First-principles data

crystal	symmetry	system	functional	remark	result	observed
Cu2Te	C2/m	-	HSE06+D3(BJ)	doubtful: it includes the strain energy of another functional's geometry	formation energy per atom -0.1 eV atom⁻¹	Cu2Te (phase not stated): formation enthalpy -10 kcal/mol (298 K)
cubic TaCo	#221	-	SOGGA	not the ground state	volume 14 Å³ per atom	-
Fe3Ge	Pm-3m	+2% uniaxial strain along [001]	r²SCAN	doubtful	strain-induced change in total energy 1.246 meV/atom; tension-positive uniaxial stress 2.357 GPa	-
H2Mn2O3	P-3m1	-	sX-LDA	not the ground state	highest spin moment of any atom 4.688 Bohr magnetons	-
trigonal ordered HfS₀.₄Se₁.₂Te₀.₄	#156	-	rev-vdW-DF2	-	N(E) within ~0.4 eV of E_F 0.217 states/eV per atom	-
monoclinic ordered Ge₀.₁₂₅Si₀.₈₇₅	#8	+0.8% isotropic strain within the (010) plane	r²SCAN	-	calculated minimum direct band gap 1.073 eV	-
Pb2Zn2SeTe3	P-4m2	-	AK13	-	hole effective mass (harmonic mean over directions) 0.705 m_0; optical transition energy (median) 4.204 eV	-
tetragonal lithium orthophosphate	#121	-	r2SCANh	-	calculated bandgap energy 7.9 eV	Li3PO4 (Pnma): optical gap 8.37 eV (single crystal, 78 K, optical absorption edge at K = 100 cm-1)
3R-tantalum carbosulfide	-	+1% isotropic strain within the (0001) plane	OFR2	-	N(E) within ~0.2 eV of E_F 0.283 states/eV per atom	-
IrCu7	P4/mmm	-	r²SCAN	-	N(E) within ~0.2 eV of E_F 0.426 states/eV per atom	-
cubic Pt₇Ag	#225	-	r²SCAN	-	volume 15 Å³ per atom	-
Na2AuCoO4	Pm	at 4 GPa	HSE	-	net magnetization 0.0 Bohr magnetons per atom	-
MoAl5	P321	-	r²SCAN	-	formation energy per atom -0.3 eV atom⁻¹	-
tetragonal Li₂GeBr₄	#139	-	HSE	-	calculated minimum direct band gap 1.565 eV; hole effective mass (harmonic mean over directions) 0.154 m_0	-
C5H5FBrN	P21/m	-	r2SCAN+D3(BJ)	doubtful	hole effective mass (harmonic mean over directions) 2.500 m_0	-
tetragonal Fe₂Al₃	#139	-	rev-vdW-DF2	-	calculated bandgap energy 0.0 eV	-